## AlGaCu2O4 in No. 164
DFT-PBEsol results
computed bandgap: 1.14 eV
observed: CuAl0.5Ga0.5O2 (alloy, R-3m): band gap 2.84 eV (optical absorption)

## NiSi2 in No. 225
DFT (r2SCAN) results
volume per atom: 13.0 Å^3/atom
observed: volume 13.17 Å³/atom (diffraction)

## Al3Ga2As5, (100)-oriented film, around 8 Å thick, {110} surface in the parent cubic setting, substitutional Sb on the outermost As sites
PBE0@PBE results
ionization potential: 5.29 eV

## Ru, (10-10)-oriented film, around 7 angstroms thick, outermost ruthenium swapped out for nickel
revPBE results
density of electronic states g(E) within roughly 0.2 eV on either side of the Fermi level: 1.382 states/eV per atom